Q: What does r2SCAN+rVV10 give for NiAs-type MgTe (space group P63/mmc)?
A: The V/N is 26.0 A^3/atom.
As measured, MgTe (P63mc) has a volume of 32.42 Å³/atom (diffraction).